Simulation summary

compound  space group  system  method  result  measured
rock-salt AgBr  Fm3̄m, #225  relaxed from P21/m  GFN1-xTB (tight binding)  modulus of rigidity (Hill average) 10.83 GPa; isotropic Young's modulus in the Voigt–Reuss–Hill (VRH) scheme 30.49 GPa; elastic stiffness c11 85.43 GPa; elastic stiffness c12 39.55 GPa; elastic stiffness c44 6.21 GPa; E − E_rocksalt 0.01 meV per atom  shear modulus = 8.8 GPa, Young's modulus = 24.7 GPa, C11 = 56.3 GPa (cubic, single crystal, 298 K), C12 = 33 GPa (rock-salt, single crystal, 300 K), C44 = 7.2 GPa (300 K)
ordered HgS₀.₆Se₀.₂Te₀.₂  R3m, #160  under biaxial strain of -4.5% in the (0001) plane  Stillinger-Weber (force field)  strain energy 32.86 meV per atom; half-trace of the in-plane stress tensor (compression negative) -4.490 GPa  -